V$_3$TiC$_4$ in R-3m, #166, spin-orbit: if heavy
functional: r2SCAN
r2SCAN logarithmically averaged phonon energy ħω_log, with the spin-orbit coupling correction if any: 29.5 meV
r2SCAN London penetration depth λ$_L$ in the clean limit, including any SOC correction: 56 nm
intrinsic coherence length ξ$_0$ (r²SCAN, SOC-corrected where applicable): 19 nm
r2SCAN pairing gap variation over the Fermi surface, with spin-orbit correction if any: 63 %
λ⟨ω²⟩ (r2SCAN, with any SOC correction): 1399 meV²

InGaAs2 in I-42d
functional: HSE06
computed smallest direct gap: 0.76 eV
density: 5.44 g/cm³
ΔE vs. competing phases: 9 meV per atom
experiment: Ga0.5In0.5As (alloy, F-43m): band gap = 0.81 eV

Co$_7$Si$_6$O$_{12}$Cl$_{14}$ in P-3, #147, temperature: 300
functional: r2SCAN+U+rVV10
relative weight of four-phonon processes in the scattering of heat-conducting phonons at 300 K (r2SCAN+U Boltzmann transport): 8.7 %
thermal-conductivity-weighted median phonon mean free path Λ$_{50}$ at 300 K (Boltzmann transport, r2SCAN with Hubbard U): 28.2 nm

VCuTlCs$_2$Te$_4$ in Pna2$_1$, #33
functional: r2SCAN
volume per atom: 38.0 Å^3/atom

BeTeO$_4$ in I-4, #82
functional: r2SCAN
density: 3.75 g/cm³
cohesive energy E$_c$: 4.38 eV per atom

2H-gallium antimonide(21-30)
functional: r2SCAN+rVV10
surface energy γ: 0.62 J m⁻²

cadmium silicon phosphide chalcopyrite
functional: r2SCAN
volume per atom: 21.2 Å^3/atom

lithium peroxide in P-62m, #189, element: Li
functional: harmonic phonons in HSE06 (as a correction to r2SCAN's)
wavenumber of the lowest-lying q = 0 optical phonon at the HSE06 level (negative for an unstable mode): 88 1/cm
highest zone-centre mode wavenumber from HSE06 neglecting LO/TO splitting: 959 1/cm
lowest phonon frequency at cell-doubling wavevectors (HSE06, negative if imaginary): 76 1/cm
largest imaginary phonon frequency (HSE06, given as negative, 0 if none): 0 1/cm
HSE06 maximum phonon frequency ω$_{max}$: 959 1/cm
⟨ω$_{ph}$⟩ (HSE06): 398 1/cm
experiment: Li2O2 (P63/mmc): highest zone-centre phonon = 788 cm⁻¹ (powder, Raman)